Computed values

| Compound | Space group | System | Functional | Remark | Result | experiment |
|---|---|---|---|---|---|---|
| CuAl2-type iron distannide | - | (001) plane strained biaxially by -2.4% | r²SCAN+rVV10 | - | average DOS within approximately ±0.2 eV of the Fermi level 0.429 states/eV per atom; spin polarization ratio near the Fermi energy -10.34 %; maximum atom-resolved spin moment 2.207 Bohr magnetons | unstrained FeSn2 (tetragonal, I4/mcm): ordered moment = 1.6 μB (for Fe, neutron diffraction) |
| Ba2SrZr2TiO9 | P-3m1 | - | SCAN | doubtful: it includes the strain energy of another functional's geometry | E_f -3.62 eV/atom | - |
| C₄H₇BrINSe₂ | Cc | in the unit cell of C₄H₇BrINS₂ | HSE06 | - | theoretical smallest valence-to-conduction band gap at the same k-point 3.425 eV | - |
| AsRhS | Pmn2₁ | - | HSE06 | - | theoretical smallest valence-to-conduction band gap at the same k-point 1.831 eV | - |
| intermetallic Fe₂CoNi₄ | Imm2 | in the unit cell of Fe₂PtNi₄ | r2SCAN | - | net magnetic moment μ 1.53 Bohr magnetons per atom | - |
| tantalum carbide Ta₃C | Cmcm | in the unit cell of V₃C | PBEsol | - | average DOS within approximately ±0.2 eV of the Fermi level 0.412 states/eV per atom | - |
| dialuminum triselenide | Pna2₁ | - | HSE06 | - | theoretical smallest valence-to-conduction band gap at the same k-point 1.874 eV; optical transition energy (median) 6.028 eV | Al2Se3 (wurtzite, P63mc): band gap = 3.1 eV (298 K) |
| CuV2O6 | P-1 | -1% uniaxial strain along [001] | r2SCAN | doubtful | electron band mass 3.50 mₑ | - |
| O3-NaRhO2 | R-3m | - | LAK | - | theoretical E_g 1.93 eV | band gap = 1.8 eV (298 K, UV-vis diffuse reflectance) |
| lithium tantalum oxide Li₇TaO₆ | R3 | - | r2SCAN | doubtful | electron band mass 2.67 mₑ | - |
| trilithium vanadate | P2/c | -1% axial strain in the [010] direction | PBEsol | - | volume per atom 8.3 Å3/atom | unstrained Li3VO4 (Pmn21): volume = 10.65 Å³/atom (diffraction) |
| hafnium vanadium carbide HfV₂C₂ | Immm | - | PBEsol | - | E_f -0.72 eV/atom | - |
| CCuNO | P2₁/m | (001) plane strained biaxially by -1.5% | r²SCAN+D3(BJ) | doubtful | reciprocal of the direction-averaged inverse hole effective mass 1.522 mₑ | - |
| ordered Zn₂SnSe₀.₅Te₂.₅ | P3m1 | - | r2SCAN | - | average DOS within approximately ±0.4 eV of the Fermi level 0.203 states/eV per atom | - |
| potassium zirconium tantalum nitride K₂ZrTaN₆ | Fm3̄m | - | r2SCAN | - | ρ 4.800 g/cc; average nearest-neighbor distance 2.247 Å; a-axis length 8.440 Å; N-site bond length averaged over the 2 nearest neighbours 2.110 Å | - |
| bismuth molybdenum oxide Bi₂MoO₆ | I4̄2m | - | PBEsol | - | E_f -1.61 eV/atom | - |
| ordered PbS₀.₄Se₀.₂Te₀.₄ | I4mm | (110) plane strained biaxially by +2% | AK13 | - | reciprocal of the direction-averaged inverse hole effective mass 0.331 mₑ | - |
| intermetallic Ag₂Al | C2/c | - | r2SCAN | - | average DOS within approximately ±0.2 eV of the Fermi level 0.286 states/eV per atom | - |
| intermetallic CoPtAl₂ | P2₁ | - | PBEsol | - | a-axis length 4.714 Å; lattice constant b 4.750 Å; cell parameter along the c axis 4.725 Å; ρ 9.669 g/cc; average nearest-neighbor distance 2.430 Å | - |
| tantalum molybdenum carbide TaMo₂C₂ | R3̄m | - | SevenNet-l3i5 (machine-learned potential) | - | C44 110.3 GPa; Poisson's ratio (Hill) 0.343; polycrystalline longitudinal elastic wave velocity v_l 6.250 km/s; transverse wave speed c_T in a polycrystalline solid 3.054 km/s; elastic Debye temperature θ_D 443.5 K | - |
| La2YO2 | I4/mmm | +1.2% uniaxial strain along [100] | HSE06 | - | theoretical E_g 0.00 eV | - |
| intermetallic WTaMoNi₅ | Cm | - | HSE06 | - | E_f 0.12 eV/atom | - |
| AlAuMg₃PtY₃ | P6̄ | - | r2SCAN | - | volume per atom 22.5 Å3/atom | - |
| MnO₆RaSe | P312 | under 6 GPa | SCAN | - | theoretical E_g 1.62 eV | - |
| ScGa3Al3N7 | Cm | -3% uniaxial strain along [010] | r2SCAN | - | a-axis length 10.55 Å; lattice constant b 3.082 Å; cell parameter along the c axis 9.703 Å; ρ 4.586 g/cc; average nearest-neighbor distance 1.908 Å; distance from scandium to the closest atom in its first coordination shell 2.034 Å | - |
| ordered K₀.₅Rb₂.₅AgBr₂ | C2/m | -1.5% axial strain in the [100] direction | RS-DDH | - | theoretical E_g 3.28 eV | - |
| W2MoCrN4 | P-62m | - | PBEsol | - | average DOS within approximately ±0.4 eV of the Fermi level 0.518 states/eV per atom; spin polarization ratio near the Fermi energy 2.52 %; maximum atom-resolved spin moment 0.195 Bohr magnetons; relative energy vs. P6̄m2 ordering -9.532 meV/atom | - |
| C₄H₈N₁₀O₈ | P1̄ | (010) plane strained biaxially by +0.8% | ωB97X | - | theoretical E_g 8.59 eV | - |
| intermetallic Pt₂Al | Pnma | +1.5% biaxial (100) strain at constant perpendicular cell length | r2SCAN | - | average nearest-neighbor distance 2.564 Å; distance from aluminum to the closest atom in its first coordination shell 2.563 Å; longest Al–neighbour distance in the first coordination sphere 2.950 Å | - |
| magnesium zirconium telluride MgZrTe₂ | P6₃/mmc | under 2 GPa | TM | doubtful: the gap is so narrow that the bands may be inverted | electron band mass 0.59 mₑ | - |
| ordered Mg₀.₄Cd₀.₄Zn₀.₂S | R3m | in the unit cell of Mg₂Cd₂ZnSe₅ | SCAN+rVV10 | - | theoretical E_g 1.24 eV | - |
| CNNbV | C2/m | - | PET-MAD-S 1.6 (machine-learned potential) | - | G_H 130.1 GPa; Young's modulus (Voigt–Reuss–Hill average) 333.9 GPa; Poisson's ratio (Hill) 0.284; polycrystalline longitudinal elastic wave velocity v_l 7.853 km/s; transverse wave speed c_T in a polycrystalline solid 4.315 km/s; elastic Debye temperature θ_D 662.6 K | - |